DFT results

We ran DFT (PBEsol) on NaSbTe2 (space group R-3m) (+1.2% uniaxial strain along [0001]) and found that its average transverse strain is -0.299 %.
When LaBi2FeO6 (space group R3) is calculated with DFT (PBE), the a is 5.973 Å, the lattice parameter c is 15.03 Å, the volumetric mass density is 7.601 g/cm³ and the average nearest-neighbor distance is 2.168 Å.
When B1 indium monoarsenide is calculated with PET-OMat-S (machine-learned potential), the θD^el is 192.2 K. As measured, InAs (sphalerite, F-43m) has a Debye temperature of 262 K (0 K).
When Cu2CdSnO4 (space group P-3m1) (+3.6% biaxial strain in the (0001) plane, other dimensions held) is calculated with DFT (PBEsol), the spin polarization P close to the Fermi level is -41.02 %, the maximum atom-resolved spin moment is 0.186 μB and the average in-plane stress (tensile positive) is 5.800 GPa.
When InSbNAs (space group P3m1, trigonal) (with the lattice vectors of InGaNAs) is calculated with DFT-LDA, the electronic density of states near the Fermi level (within about 0.2 eV) is 0.351 states/eV per atom.
We ran DFT (PBEsol) on a sheet of ordered W₀.₅Mo₀.₅S₂ (+2% equibiaxial in-plane strain) and found that its IP is 5.78 eV.
We ran DFT (PBE) on Al₂LuLaO₆ (space group R32, rhombohedral) (+2.4% isotropic strain within the (0001) plane) and found that its V/N is 11.1 Å³ per atom.
We ran DFT (PBEsol) on chalcopyrite AgGaSe2 (space group I-42d) and found that its G_VRH is 18.66 GPa, its Young's modulus (Voigt–Reuss–Hill average) is 50.77 GPa, its elastic constant C11 is 79.51 GPa, its elastic constant C12 is 53.90 GPa and its elastic constant C13 is 52.39 GPa. Experimentally, it has a C11 of 80.1 GPa (inelastic neutron scattering), a C12 of 51.6 GPa (inelastic neutron scattering) and a C13 of 52.6 GPa (inelastic neutron scattering).
When Ag₂Li₃F₅ (space group Immm, orthorhombic) (-0.8% isotropic strain within the (001) plane) is calculated with DFT (PBEsol), the CBM effective mass is 0.90 m_e.
When SnVS₄ (space group Cmmm, orthorhombic) is calculated with DFT (PBEsol), the a is 8.041 Å, the length of lattice vector b is 8.058 Å, the lattice parameter c is 3.734 Å, the volumetric mass density is 4.090 g/cm³ and the average nearest-neighbor distance is 2.373 Å.
When Zr3Nb3C4 (space group P3m1) is calculated with rev-vdW-DF2, the electronic density of states near the Fermi level (within about 0.2 eV) is 0.643 states/eV per atom.
When orthorhombic stannous selenide (space group Pnma, orthorhombic) is calculated with rev-vdW-DF2, the computed smallest valence-to-conduction band gap at the same k-point is 0.691 eV. Experimentally, it has a smallest direct gap of 1.06 eV (orthorhombic layered, single crystal, 300 K, spectroscopic ellipsometry).
We ran DFT (PBEsol) on CaF2 (space group Fm-3m) (at 2.5 GPa) and found that its hole eff. mass (directional harmonic avg.) is 1.865 m_e.
When Ga4SeTe5 (space group R-3m) (on the lattice of Sb4SeTe5) is calculated with rev-vdW-DF2, the electronic density of states near the Fermi level (within about 0.2 eV) is 0.585 states/eV per atom.
When a sheet of gallium monosulfide (+1.2% equibiaxial in-plane strain) is calculated with WC, the strain energy is 2.708 meV per atom and the average in-plane stress (tensile positive) is 1.185 N/m.
We ran AM05 on body-centered cubic platinum and found that its V/N is 15.1 Å³ per atom. Measurements on Pt (Fm-3m) find a volume of 15.08 Å³/atom (diffraction).
We ran DFT (PBE) on LaYH6O6 (space group P-6) and found that its hole eff. mass (directional harmonic avg.) is 1.026 m_e.
When HfTiCN (space group R3m) is calculated with r2SCAN meta-GGA, the volumetric mass density is 9.560 g/cm³, the average nearest-neighbor distance is 2.202 Å, the a is 3.144 Å, the lattice parameter c is 15.36 Å and the average Ti-site bond length (6 nearest neighbors) is 2.194 Å.
We ran r²SCAN+D3(BJ) on VTaO₅ (space group Pmn2₁, orthorhombic) (+1.6% biaxial strain in (010), no Poisson relaxation) and found that its computed smallest valence-to-conduction band gap at the same k-point is 2.101 eV.
When CsCl-type FeCo (15 GPa) is calculated with DFT (PBE), the a is 2.780 Å, the volumetric mass density is 8.869 g/cm³, the average nearest-neighbor distance is 2.408 Å, the shortest Co–neighbor distance in the first coordination shell is 2.408 Å, the longest Co–neighbour distance in the first coordination sphere is 2.408 Å and the volume change is -6.321 %. Experimentally, FeCo (wairauite, Pm-3m) at ambient pressure has a = 2.86 Å and a density of 8.2 g/cm³.
When MnFePd3Ni3 (space group P4mm) (-1% biaxial strain in the (001) plane) is calculated with DFT (PBEsol), the strain perpendicular to the (001) plane is 1.221 %.
When a sheet of platinum disulphide is calculated with r2SCAN meta-GGA, the computed band gap is 2.03 eV.
We ran MACE-MPA-0 (machine-learned potential) on ringwoodite (dimagnesium silicate) (+1.8% shear, axes [001] and [110]) (remark: without LO-TO splitting) and found that its top zone-centre optical mode is 772 1/cm. As measured, unstrained Mg2SiO4 (spinel, Fd-3m) has a highest zone-centre phonon of 837 cm⁻¹ (powder, micro-Raman).
When FeAlNi₂ (space group P4/mmm, tetragonal) is calculated with revPBE, the electronic density of states near the Fermi level (within about 0.2 eV) is 0.800 states/eV per atom, the mean Fermi speed is 3.154 10⁵ m/s, the spin polarization P close to the Fermi level is -51.58 % and the maximum atom-resolved spin moment is 2.764 μB.